Formula	Symmetry	Case	Method	Remark	Result	observed
ordered Na0.5Li0.5Se	No. 194	-	PBEsol	-	electron effective mass m* 0.28 m_e	-
BAl2N3	No. 186	-	PBE	-	mean atomic volume 9.1 A^3/atom	-
ordered Cd0.2Zn0.8S	No. 160	+2.25% [0001] uniaxial strain	HSE06+D3(BJ)	-	computed minimum vertical band gap 2.667 eV	Cd0.2Zn0.8S (alloy, F-43m): band gap = 3.25 eV (film, 190 nm, optical absorption)
ordered W0.8Mo0.2	No. 166	+2% equibiaxial strain in (0001)	rSCAN	-	electronic density of states near the Fermi level (within about 0.2 eV) 0.420 states/eV per atom	-
kesterite copper zinc tin sulphide	-	-	optB88-vdW	doubtful: the gap is so narrow that the bands may be crossed or inverted	computed minimum vertical band gap 0.060 eV	-
Ru2CuAl6	No. 12	pressure: 10 GPa	r2SCAN	-	electronic density of states near the Fermi level (within about 0.2 eV) 0.191 states/eV per atom	-
ordered In0.25Al0.75N	No. 8	-	PBE0	-	computed energy gap 4.43 eV	-
lithium metaniobate	No. 99	shear strain of +1.12% between the [001] and [110] directions	GW (G₀W₀@PBE)	-	computed minimum vertical band gap 4.214 eV	unstrained LiNbO3 (R3c): smallest direct gap = 3.9 eV (single crystal, 298 K, direct transition)
ordered CoGe0.25Si0.75	No. 146	pressure: 6 GPa	HSEsol	-	computed energy gap 0.00 eV	-
KLiSe	P4/nmm	+1.6% uniaxial strain along [100], other dimensions held	PBEsol	without LO-TO splitting	maximum zone-center phonon frequency (no LO-TO splitting) 364 cm-1	-
elemental silicon-II	-	+2% equibiaxial strain in (001)	PBE	-	mean atomic volume 15.7 A^3/atom	unstrained Si (Fd-3m): volume = 20.02 Å³/atom (diffraction)
α-tungsten monoboride	No. 141	-0.8% equibiaxial strain in (001)	PBEsol	-	computed energy gap 0.00 eV	unstrained WB (I41/amd): band gap = 0 eV (a metal, no gap)
HgSO4	F-43m	-	MACE-MPA-0 (machine-learned potential)	-	mean atomic volume 26.3 A^3/atom	HgSO4 (Pmn21): volume = 12.65 Å³/atom (diffraction)
Cs2TeI6	Fm-3m	+3.6% shear strain between [110] and [001]	PBE0@PBE	-	computed minimum vertical band gap 2.728 eV	-
ordered AlTe0.5Se0.5	No. 186	-	r2SCAN+D3(BJ)	-	lowest optical-branch frequency at the BZ center (negative for an imaginary mode) 18.36 cm-1	-
iron palladium	No. 166	-3% biaxial (0001) strain at constant perpendicular cell length	PBE	-	net magnetization 1.55 μB per atom	unstrained Fe0.5Pd0.5 (alloy, Fm-3m): saturation moment per atom = 1.604 μB